Simulation summary

r²SCAN predicts that copper diphosphide in #14 has an optical permittivity ε_opt of 14.52, a min. optical phonon freq. (Γ point) of 88 cm^-1 and an ω_max(Γ) with LO–TO splitting of 491 cm^-1. When CuP2 (monoclinic, P21/c) is measured, the electronic permittivity is 10.5 (film, 300 K, spectroscopic ellipsometry).

r²SCAN predicts that BaBe2P2O8 in #15 has an optical permittivity ε_opt of 2.63, a min. optical phonon freq. (Γ point) of 72 cm^-1 and an ω_max(Γ) with LO–TO splitting of 1231 cm^-1.